First-principles data

When Pb₄BiSbBr₂ (#65) is calculated with SevenNet-l3i5 (machine-learned potential), the ΔE vs. P2/m order is 84.73 meV/atom.

We ran PET-OMAD-S (machine-learned potential) on PdCu4 (Immm) and found that its mean atomic volume is 12.0 Å³/atom. As measured, PdCu4 (P42/m) has a volume of 12.44 Å³/atom (diffraction).

When LaSeH (P-6m2) (on the lattice of LuSeH) is calculated with HSE06, the lowest photon energy hν with α ≥ 10 μm⁻¹ is 3.956 eV, the reflectance at 589 nm is 23.84 %, the 589 nm refractive index is 2.909, the absorption index k at 589 nm is 0.000, the 193 nm refractive index is 3.114 and the absorption index k at 193 nm is 2.123.

When Na5PO4Te (P4/nmm) is calculated with PBEsol, the effective mass of electrons is 0.36 m0.

We ran Stillinger-Weber (force field) on Zn5HgS4Se2 (P3m1) and found that its bulk modulus B is 81 GPa.

When C₃₄H₂₄Se₂ (#15) is calculated with MACE-MPA-0+D3(BJ) (machine-learned potential) (remark: doubtful: it relaxed to a cell whose proportions differ from the given one's by over 8%), the mean atomic volume is 10.7 Å³/atom.

We ran PBEsol on Sn₈GePb₇ (#81) and found that its electronic density of states near the Fermi level (within about 0.4 eV) is 0.207 states/eV per atom.

We ran r²SCAN on FeCo₃Zn₄ (#123) and found that its magnetic moment per atom is 0.85 μ_B/atom.